Simulation summary

According to r2SCAN, Pd3In2Sb (Cmcm) has an average volume per atom of 20.2 Å³/atom. At the r2SCAN level, PtAu8 (I4/mmm) shows an average volume per atom of 17.3 Å³/atom. At the r2SCAN level, CsNa5As2 (P3m1) shows an average volume per atom of 30.4 Å³/atom. At the PET-OMAD-S (machine-learned potential) level, ZrTa2C3 (I4/mmm) shows an average volume per atom of 11.4 Å³/atom. At the PET-OMat-S+D3(BJ) (machine-learned potential) level, BiSeI (P21/m) shows an average volume per atom of 34.6 Å³/atom. As measured, BiSeI (Pnma) has a volume of 32.34 Å³/atom (293 K, diffraction). At the PET-OMat-S (machine-learned potential) level, FeNb2O6 (C2/m) shows an average volume per atom of 13.1 Å³/atom. Experiment gives FeNb2O6 (Pbcn) a volume of 11.43 Å³/atom (diffraction). At the HSE06 level, Nb2Au (Fmmm) shows an average volume per atom of 17.4 Å³/atom. According to HSE06, Sr2Ag2TeSBr2 (Imma) has an average volume per atom of 27.0 Å³/atom.